DFT results

[r²SCAN] Ge₂Si in P3m1, under biaxial strain of -2.25% in the (0001) plane: volume = 21.0 Å3/atom
[PET-MAD-S 1.6+D3(BJ) (machine-learned potential)] HfRuI₂Br₄ in C2/m: volume = 30.8 Å3/atom
[GGA-PBEsol] YGa₃N₄ in Pmm2: volume = 12.8 Å3/atom
[r²SCAN] WAl in P6₃/mmc: mean density of states in a window of roughly ±0.2 eV centred on EF = 0.532 states/eV per atom, average vF = 6.772 10⁵ m/s, direction-averaged Drude plasma frequency = 6.990 eV, ħω_p,ab = 6.579 eV, bare c-axis plasma frequency ωp,c = 7.749 eV, ρ0λ averaged over transport directions = 7.641 10⁻¹⁶ Ω m²
[OFR2] BaAg₅ in P6/mmm: volume = 21.8 Å3/atom; vs observed: volume 21.94 Å³/atom (diffraction)
[GGA-PBEsol] NiPt₅Fe₂ in I4/mmm, under biaxial strain of -2.4% in the (001) plane: lowest Γ-point phonon frequency excluding acoustic modes (imaginary reported as negative) = 63.78 cm^-1
[r²SCAN] V₂FePd₅ in I4/mmm: mean density of states in a window of roughly ±0.2 eV centred on EF = 0.781 states/eV per atom, spin polarization near EF = -1.42 %, maximum local spin moment = 3.575 Bohr magnetons
[PET-OMat-S (machine-learned potential)] Hf₃MoZr₂C₂N₄ in Amm2 (remark: doubtful: the cell and its end members may not have kept one structure): enthalpy of mixing ΔH_mix from the I4/mmm end members Hf₂ZrCN₂ and Mo₂ZrCN₂ = -20.45 meV per atom
[WC] ScPd2Au in P4/mmm: mean density of states in a window of roughly ±0.2 eV centred on EF = 0.203 states/eV per atom, average vF = 3.770 10⁵ m/s
[HSE] LaNiPdAs₂ in I4̄m2, under biaxial strain of +1.5% in the (110) plane: volume = 18.5 Å3/atom
[optPBE-vdW] CmCo₂ in Fd3̄m (remark: not the ground state): mean density of states in a window of roughly ±0.2 eV centred on EF = 1.273 states/eV per atom, spin polarization near EF = -29.54 %, maximum local spin moment = 6.456 Bohr magnetons
[PBEsol+SOC] La₂PtGa in P4/mmm (remark: doubtful): mean density of states in a window of roughly ±0.2 eV centred on EF = 0.620 states/eV per atom
[HSE] Ba₅Sb₂OTe in P4/mmm, in the unit cell of Ba₅Sb₂OSe: lowest Γ-point phonon frequency excluding acoustic modes (imaginary reported as negative) = 30.91 cm^-1
[r²SCAN] Cd₂Zn₅S₄Se₃ in R3m: hole conductivity effective mass (directional harmonic mean) = 0.485 m₀
[PBE0] ordered Hf₀.₅Ti₀.₅GeO₄ in Cmm2: calculated Eg = 4.30 eV
[HSE] La₂Ir₂Ni in Immm, under biaxial strain of +3% in the (001) plane (remark: without LO-TO splitting): ω_max(Γ) = 206 cm^-1